Simulation summary

HSE12s predicts that a tetragonal TiSr2O3F2(100) slab (space group P4/nmm) (3.8 Å film) has a theoretical energy gap of 5.74 eV. As measured, bulk TiSr2O3F2 (P4/nmm) has a band gap of 3.36 eV (powder, 295 K, diffuse reflectance).
r2SCAN+SOC gives a neutral V-on-Mo antisite in a sheet of MoVS4 (36-atom cell, from the pure elements) a defect formation energy of -0.09 eV.
TASK predicts that a (010) film of K2NaGaAs2 (about 7 Å thick, with Cs for the outermost K) (remark: doubtful: the cell, or its vacuum, may be too small for this result) has a theoretical energy gap of 0.79 eV.
mBJ gives rhombohedral LiF2H (space group R-3m) a theoretical largest energy gap near the Fermi level of 12.54 eV and a theoretical HOMO-LUMO energy gap ΔEHL of 12.54 eV.
r2SCAN+rVV10 predicts that the (010) surface of NaCdAs (space group Pnma) (8.9 Å film) has an ionization energy of 4.05 eV.
PBEsol predicts that tetragonal InPt2La2 (space group P4/mbm) has a formation energy per atom of -1.03 eV/atom.
r2SCAN gives F substituting for S in 1T-TiS2 (space group P-3m1) (1 in 18) (remark: doubtful: it includes the strain energy of another functional's geometry) a substitution energy of -2.67 eV.
PET-OMAD-S (machine-learned potential) predicts that a neutral B-on-S antisite defect in hexagonal Nb4B2SnS (space group P-6m2) (32-atom cell, from the pure elements) has a defect formation energy of 2.21 eV.
r2SCAN gives the (110) surface of Ag7Cu3 (space group P4mm) (6.0 Å film) an average nearest-neighbor distance ⟨dNN⟩ of 2.676 Å, a z_max − z_min of the slab's atomic positions of 4.180 Å and a shortest nearest-neighbor distance of 2.381 Å.
r2SCAN predicts that a P-for-N substitution (site 6 of 7) in trigonal Mo6Nb2CN7 (space group P3m1) (3.57% P) (remark: doubtful: the cells may differ in a second way, such as a distortion that only some of them made, so their differences needn't come from the stated change) has a density of states N(E) averaged over approximately EF ± 0.4 eV of 0.300 states/eV per atom.
HSE06 predicts that a tetragonal RuBaP(101) slab (space group P4/nmm) (3.7 Å film) (remark: doubtful: it includes the strain energy of another functional's geometry) has a specific surface energy of 1.00 J m⁻².
vdW-DF-C09 predicts that Ga substituting for C in Sr2CN2ClBr (space group Cm) (12.5% Ga) has a cell spin magnetic moment of 1 μ_B and a maximum spin magnetic moment on a single atom of 0.561 μ_B.
r2SCAN+D3(BJ) gives an I-for-S substitution (site 2 of 2) in monoclinic silicon(IV) sulfide (space group P21/c) (1 in 24) a cell length a of 6.327 Å, a b-axis length of 7.794 Å, a c-axis length of 5.932 Å, an average of the 2 shortest interatomic distances from the doping site of 2.694 Å and a per-atom volume change ΔV/V0 of 4.842 %.
r2SCAN predicts that Mg substituting for Na (6-fold site) in Na5LaW4O16 (space group I41/a) (1 in 10) has a cell spin magnetic moment of 1 μ_B.
HSE06 gives K2SrCr2O8 (space group R-3m) a theoretical energy gap of 4.45 eV.
r2SCAN predicts that a free-standing 2D crystal of rhombohedral TiZr3Se8 (space group R-3m) (1 layer) has an electron affinity (EA) of 5.37 eV.